Q: What does rev-vdW-DF2 give for calcium metagermanate perovskite in Pnma, orthorhombic?
A: The isotropic shear modulus is 104 GPa, the isotropic Young's modulus is 261 GPa, the isotropic Poisson's ratio is 0.253, the elastic constant C11 is 298 GPa, the elastic constant C12 is 110 GPa and the elastic constant C13 is 105 GPa.
As measured, it has a shear modulus of 109 GPa (perovskite, isotropic aggregate).

Task: estimate the revPBE result for C15 ZrFe2.
Answer: isotropic shear modulus 72.3 GPa, isotropic Young's modulus 185 GPa, isotropic Poisson's ratio 0.278, elastic constant C11 216 GPa, elastic constant C12 100 GPa and elastic constant C13 100 GPa
In experiments on it, the shear modulus is 75.6 GPa (C15 Laves, polycrystal, corrected for porosity, ultrasonic pulse-echo), the Young's modulus is 186 GPa (polycrystal, sound velocities) and the Poisson's ratio is 0.26 (polycrystal, derived from the sound-velocity E and G of Okada et al.).

Q: What does HSEsol give for magnesite (MgCO3) in R-3c?
A: The isotropic shear modulus is 72.0 GPa, the isotropic Young's modulus is 180 GPa, the isotropic Poisson's ratio is 0.249, the elastic constant C11 is 273 GPa, the elastic constant C12 is 79.7 GPa and the elastic constant C13 is 62.7 GPa.
In the lab, it shows a shear modulus of 68 GPa (Voigt-Reuss-Hill average of ultrasonic constants), a Young's modulus of 169.7 GPa (magnesite), a Poisson's ratio of 0.247 (magnesite), a C11 of 259 GPa (ultrasonic), a C12 of 75.6 GPa (magnesite) and a C13 of 59.6 GPa (Brillouin spectroscopy).

Task: estimate the optB86b-vdW result for cubic gallium(III) antimonide.
Answer: isotropic shear modulus 29.3 GPa, isotropic Young's modulus 72.9 GPa, isotropic Poisson's ratio 0.245, elastic constant C11 74.8 GPa, elastic constant C12 34.1 GPa and elastic constant C13 34.1 GPa
In experiments on it, the shear modulus is 34 GPa (polycrystal, 298 K), the Young's modulus is 76 GPa (sphalerite), the Poisson's ratio is 0.3 (sphalerite), the C11 is 88.87 GPa (single crystal, 293 K, ultrasonic) and the C12 is 40.33 GPa (single crystal, 293 K, ultrasonic).

Task: estimate the SCAN result for zircon-type holmium(III) phosphate.
Answer: isotropic shear modulus 52.9 GPa, isotropic Young's modulus 142 GPa, isotropic Poisson's ratio 0.344, elastic constant C11 276 GPa, elastic constant C12 28.9 GPa and elastic constant C13 108 GPa
Measurements on it find a Young's modulus of 170 GPa (polycrystal, 98% dense) and a Poisson's ratio of 0.299 (polycrystal, 98% dense).

Q: What does rev-vdW-DF2 give for cubic perovskite strontium titanium trioxide?
A: The isotropic shear modulus is 116 GPa, the isotropic Young's modulus is 286 GPa, the isotropic Poisson's ratio is 0.234, the elastic constant C11 is 337 GPa, the elastic constant C12 is 101 GPa and the elastic constant C13 is 101 GPa.
Experiment gives it a shear modulus of 116.78 GPa (perovskite, cubic, 298 K, Hill average of single-crystal constants, ultrasonic pulse), a Young's modulus of 267 GPa, a Poisson's ratio of 0.23, a C11 of 319 GPa (cubic perovskite, 298 K) and a C12 of 103 GPa (cubic perovskite).

Task: estimate the BLYP result for chalcopyrite cadmium germanium diarsenide in I-42d, tetragonal.
Answer: isotropic shear modulus 25.3 GPa, isotropic Young's modulus 63.4 GPa, isotropic Poisson's ratio 0.254, elastic constant C11 68.0 GPa, elastic constant C12 30.8 GPa and elastic constant C13 31.9 GPa
In the lab, it shows a shear modulus of 28 GPa, a Young's modulus of 76.2 GPa, a Poisson's ratio of 0.315, a C11 of 94.5 GPa (chalcopyrite, single crystal, 290 K, ultrasonic wave velocity), a C12 of 60.5 GPa (single crystal) and a C13 of 59.7 GPa (tetragonal, single crystal, 298 K).

Q: What does r2SCANh give for dimorphite (tetraarsenic trisulfide)?
A: The isotropic shear modulus is 3.10 GPa, the isotropic Young's modulus is 7.89 GPa, the isotropic Poisson's ratio is 0.274, the elastic constant C11 is 10.7 GPa, the elastic constant C12 is 4.0 GPa and the elastic constant C13 is 4.6 GPa.